With MACE-MPA-0 (machine-learned potential), we obtain for CaMgTi₄O₁₀ (#38) (remark: without LO-TO splitting) a top zone-centre optical mode of 955 cm⁻¹.
Calculations on Ti₇Fe₄Co₂ (#12) (external pressure of 12 GPa) with PBEsol yield a calculated Eg of 0.0 eV.
Calculations on C₈H₆Se₂ (#14) (cell parameters taken from C₈H₆S₂) with GW (G₀W₀@PBEsol) yield a calculated Eg of 3.7 eV.
Calculations on SiS₂ (#14) (cell parameters taken from GeS₂) with r2SCAN+rVV10 (remark: without LO-TO splitting) yield a top zone-centre optical mode of 615 cm⁻¹. Experimentally, unstrained SiS2 (bulk chain structure of edge-sharing tetrahedra, Ibam) has a highest zone-centre phonon of 630 cm⁻¹ (Raman).
With OFR2, we obtain for CuInSn₂O₆ (#146) ([112̄0] axis strained uniaxially by -2%) a calculated Eg of 0.0 eV.
Calculations on Mo₈Ir (#139) (cell parameters taken from V₈Ir) with r²SCAN yield a density of states within about 0.2 eV of the Fermi energy of 0.837 states/eV per atom.
Calculations on spinel CuCr₂Se₄ ([111] axis strained uniaxially by -2.25%) with PBEsol yield a magnetic moment per atom of 0.7 μB per atom. In the lab, unstrained CuCr2Se4 (normal spinel, Fd-3m) shows a saturation moment per atom of 0.706 μB.
With rev-vdW-DF2, we obtain for gray As (#166) (remark: without LO-TO splitting) a top zone-centre optical mode of 238 cm⁻¹. Measurements on it find a highest zone-centre phonon of 257 cm⁻¹ (A1g mode, crystalline arsenic, Raman).
With MACE-MPA-0 (machine-learned potential), we obtain for Fe₃Ni₂ (#123) ([100] axis strained uniaxially by +0.8%) an elastic strain energy of 0.526 meV/atom and a longitudinal stress in uniaxial tension (+) or compression (−) of 1.795 GPa.
With HSE06, we obtain for Sn₇S₂Se₂Te₃ (#12) (+3% [100] uniaxial strain, lateral dimensions fixed) a calculated Eg of 0.0 eV.
Calculations on Rh₇Sn₃ (#12) with r²SCAN yield a mean atomic volume of 16 Å³ per atom.
With rVV10, we obtain for C2N4O4S3 (C2/c) (at 4.5 GPa) (remark: doubtful) an average electron effective mass of 2.26 m0.